Simulation summary

At the PBEsol level, Sn4CuCo (space group P4/mmm) shows a density of states within about 0.2 eV of the Fermi energy of 0.432 states/eV per atom.
According to r2SCAN+D4, NaCsPH (space group P3m1) has a calculated E_gap of 1.5 eV.
At the PBEsol level, Ga3P2As (space group C222) shows an E_form of -0.4 eV per atom.
At the r2SCAN+rVV10 level, GeIBr (space group C2/m) shows a cell volume per atom of 33 Å3/atom.
According to HSE06, cubic diamond (carbon) (-2.4% uniaxial strain parallel to [111]) has a calculated E_gap of 5.4 eV. In the lab, unstrained C (diamond, Fd-3m) shows a band gap of 5.47 eV.
According to PBEsol, AlInHg2Br4 (space group Cm) has a mass per unit volume of 5.550 g/cm3, an average nearest-neighbor distance of 2.603 angstrom, a length of lattice vector a of 6.257 angstrom, a b lattice parameter of 12.82 angstrom, a cell length c of 6.522 angstrom and an angle between the a and c axes of the conventional cell of 99.34 degrees.
At the r2SCAN level, Co2Si (space group Fm-3m) shows a mass per unit volume of 6.799 g/cm3, an average nearest-neighbor distance of 2.262 angstrom, a length of lattice vector a of 5.224 angstrom and a mean distance between the cobalt site and the 10 closest atoms of 2.472 angstrom. Experiment gives Co2Si (orthorhombic, Pnma) a density of 7.43 g/cm³.
At the SevenNet-l3i5 (machine-learned potential) level, Ga2O3 (space group Ia-3) (remark: without LO-TO splitting) shows a top zone-centre optical mode of 663 1/cm. In the lab, Ga2O3 (beta, monoclinic, C2/m) shows a highest zone-centre phonon of 767.3 cm⁻¹ (293 K, polarized micro-Raman).
According to r2SCAN, CaMgAsBr (space group P4/nmm) (remark: without LO-TO splitting) has a top zone-centre optical mode of 284 1/cm.
According to PBEsol, Rh2RuScB (space group P4/mmm) has a cell volume per atom of 13 Å3/atom.
At the PBE0+SOC level, scheelite-type barium tungstate (strained +3.6% in shear between [110] and [001]) shows a calculated minimum direct band gap of 7.203 eV, an energy relative to the unstrained structure of 1.881 meV atom⁻¹ and a shearing stress (τ) of 0.986 GPa.
At the rev-vdW-DF2 level, MnTe (space group F-43m) shows a cell volume per atom of 31 Å3/atom. Experiment gives MnTe (P63/mmc) a volume of 25.08 Å³/atom (diffraction).
At the LDA level, Zn6ScY (space group P4/mmm) shows a density of states within about 0.2 eV of the Fermi energy of 0.296 states/eV per atom.
According to r2SCAN, Zr3Ag (space group Pm-3n) (on the lattice of Zr3Zn) has a density of states within about 0.2 eV of the Fermi energy of 1.206 states/eV per atom.
At the PET-OMAD-S (machine-learned potential) level, CaBePH (space group P3m1) shows a cell volume per atom of 13 Å3/atom.
According to SevenNet-0 (machine-learned potential), LuZrSbO6 (space group P312) (remark: without LO-TO splitting) has a top zone-centre optical mode of 623 1/cm.
According to r2SCAN, CuYBaSe3 (space group Cmcm) has a cell volume per atom of 26 Å3/atom.
According to CHGNet 0.3.0 (machine-learned potential), W8Hg (space group I4/mmm) (+1.2% uniaxial strain along [001]) (remark: without LO-TO splitting) has a top zone-centre optical mode of 169 1/cm.
At the DD-RSH-CAM level, AlBN2 (space group Pmn21) (at 16 GPa) shows a calculated minimum direct band gap of 7.017 eV.
According to HSE06, ZnNiPtHf (space group Imm2) has a density of states within about 0.4 eV of the Fermi energy of 0.453 states/eV per atom.
According to LDA, Al2InNAs2 (space group Cm) (pressure: 4 GPa) has a density of states within about 0.2 eV of the Fermi energy of 0.084 states/eV per atom.
According to HSE06, Ti2SiGe (space group Amm2) (remark: doubtful: it includes the strain energy of another functional's geometry) has an E_form of -0.7 eV per atom.
According to r2SCAN, RaPtBr6 (space group R-3m) has a calculated E_gap of 1.1 eV.
According to HSE06, BiMg2Li3O6 (space group C2/m) (remark: without LO-TO splitting) has a top zone-centre optical mode of 609 1/cm.